Simulation summary

Task: estimate the HSE06 result for TiRuSi in P-62m (remark: doubtful: it includes the strain energy of another functional's geometry).
Answer: E_f -0.99 eV/atom

Task: estimate the LAK result for MnTiBa2Se6 in P-3m1, #164.
Answer: E_f -1.44 eV/atom

Q: What does LDA give for Co2Y7Te2 in Imm2, #44 (remark: doubtful: it includes the strain energy of another functional's geometry)?
A: The E_f is -0.60 eV/atom.

Q: What does HSE06 give for YNbN2O in Pmc21?
A: The E_f is -1.96 eV/atom.

Task: estimate the PBEsol result for SnGa4Co6Ge3 in C2, #5 (remark: doubtful: it relaxed to a cell whose proportions differ from the given one's by over 8%).
Answer: E_f -0.23 eV/atom

Q: What does r2SCAN+D3(BJ) give for MgTiZn2 in Fm-3m?
A: The E_f is -0.13 eV/atom.

Task: estimate the SCAN+rVV10 result for MgSn4Se5 in C2/m (remark: doubtful: it includes the strain energy of another functional's geometry).
Answer: E_f -0.56 eV/atom

Task: estimate the optPBE-vdW result for CuGe4 in P3121 (remark: doubtful: it includes the strain energy of another functional's geometry).
Answer: E_f 0.24 eV/atom

Q: What does PBEsol give for Ac2Li6As3P in Cm, #8?
A: The E_f is -0.99 eV/atom.

Q: What does r2SCAN+rVV10+SOC give for Pb4CdS3Se2 in R3m (remark: doubtful: it includes the strain energy of another functional's geometry)?
A: The E_f is -0.61 eV/atom.

Task: estimate the SevenNet-l3i5+D3(BJ) (machine-learned potential) result for KTaO3 (KTO) in Pm-3m, #221.
Answer: E_f -2.74 eV/atom
In the lab, it shows a formation enthalpy of -1408 kJ/mol (perovskite, powder, calorimetry).

Task: estimate the LDA result for CeNiAlSi3 in Cmcm (remark: doubtful: it includes the strain energy of another functional's geometry).
Answer: E_f -0.53 eV/atom

Q: What does PBEsol give for PdFr2Br6 in Fm-3m, #225?
A: The E_f is -1.14 eV/atom.

Q: What does MACE-MPA-0 (machine-learned potential) give for Al5Ir2NiCo2 in Cm, #8?
A: The E_f is -0.74 eV/atom.

Q: What does TM give for IrAsTe in P2_1/c, #14 (remark: doubtful: it includes the strain energy of another functional's geometry)?
A: The E_f is -0.42 eV/atom.

Q: What does HSE06 give for Ca7Ba2Se3Te6 in Cm, #8?
A: The E_f is -1.95 eV/atom.

Task: estimate the OFR2 result for Ir2Ru2La2AsP3 in C2, #5 (remark: doubtful: it includes the strain energy of another functional's geometry).
Answer: E_f -0.99 eV/atom

Task: estimate the r2SCAN+SOC result for ScAsTe in Pnma, #62 (remark: doubtful: it includes the strain energy of another functional's geometry).
Answer: E_f -1.11 eV/atom

Task: estimate the PET-OMAD-S+D3(BJ) (machine-learned potential) result for a 2D sheet of Ge2PtS2Te2 in C2/m, #12 (layer count 1).
Answer: E_f -0.20 eV/atom

Q: What does r2SCAN+D3(BJ) give for Hg2TeO4 in P2/c, #13?
A: The E_f is -0.66 eV/atom.

Task: estimate the PBEsol result for Ni2Re3Mn3Y4Si8 in I-42m, #121.
Answer: E_f -0.66 eV/atom

Task: estimate the SCAN result for NiBe6O8 in Fm-3m, #225.
Answer: E_f -2.23 eV/atom

Q: What does MS-B86bl give for HfZnMgO4 in Cm, #8?
A: The E_f is -2.54 eV/atom.

Task: estimate the LDA result for Bi2ZnF12 in P-1, #2 (remark: doubtful: it includes the strain energy of another functional's geometry).
Answer: E_f -1.92 eV/atom